Calculated properties

compound	symmetry	system	theory	remark	result	expt.
trigonal AlBN₂	P3m1, #156	-3% biaxial strain parallel to (0001)	DFT-r2SCAN	-	calculated smallest direct gap 5.851 eV	-
rhombohedral YSc₃In₃N₇	R3m, #160	-	PET-OMAD-S (machine-learned potential)	-	shear modulus (Hill average) 106.3 GPa; Young's modulus (Hill average) 266.7 GPa; elastic constant C11 344.9 GPa; elastic constant C12 110.0 GPa; elastic constant C13 95.20 GPa; elastic constant C33 337.8 GPa	-
gallium antimonide	-	-	DFT-PBEsol	without LO-TO splitting	highest zone-center phonon frequency 218 cm⁻¹	highest zone-centre phonon 226 cm⁻¹ (by Raman scattering, on a bulk sample)
rhombohedral Ga₅PAs₄	R3m, #160	+1.5% biaxial strain parallel to (0001)	PBE+D3(BJ)	-	mean electron effective mass 0.03 electron masses	-
ScSbSeTe₂	-	nanosheet, isotropic in-plane strain of +1%	DFT-HSE06	-	calculated band gap 1.5 eV	-
HfIr2NiSi4	Pm	-	PET-OMat-S (machine-learned potential)	-	formation energy -0.5 eV per atom	-
SnO2	P42/nmc	on the lattice of ZrO2	r²SCAN+SOC	-	lowest optical phonon at the zone centre (negative if imaginary) -100.6 cm⁻¹	-
orthorhombic WMo₂ReS₈	Pmm2, #25	uniaxial strain ∥ [001]: -0.75%	PBE+D3(BJ)	doubtful: the average over energy may be far from the value at the Fermi level itself, and can even change the other way	density of states within about 0.4 eV of the Fermi level 0.239 states/eV per atom	-
rhombohedral InFe₃O₆	R3, #146	+1.5% biaxial strain parallel to (0001)	DFT (LDA)	-	largest spin moment on one atom 3.792 μB	-
orthorhombic Cu₄Mn₄PAs₃	Amm2, #38	-	DFT-PBEsol	not the ground state	lattice constant c 12.69 Å; density 7.750 g/cm³; mean distance to the nearest neighbour 2.369 Å	-
tetragonal SnZnO₂	P4mm, #99	-	r²SCAN+D3(BJ)	-	calculated smallest direct gap 2.241 eV	-
orthorhombic ScSn₂BiO₆	Imm2, #44	-	DFT-PBE	-	lattice constant a 5.983 Å; lattice constant b 8.270 Å; lattice constant c 6.249 Å; density 6.309 g/cm³; mean distance to the nearest neighbour 2.091 Å; shortest distance from O to its first shell of neighbours 1.968 Å	-
trigonal HgGeNAs	P3m1, #156	keeping the HgSiNAs lattice	DFT-PBE	without LO-TO splitting	highest zone-center phonon frequency 666 cm⁻¹	-
trigonal YLuAl₂O₆	P3̄m1, #164	-1.2% biaxial strain parallel to (0001)	DFT-PBEsol	-	volume 11 Å³ per atom	-
In2SbAs	P4mm	-	PBE+D3(BJ)	-	formation energy 0.0 eV per atom	-
monoclinic Ga₃AlO₆	Cm, #8	-	GLLB-SC	doubtful	hole mass (harmonic mean over directions) 3.992 m_e	-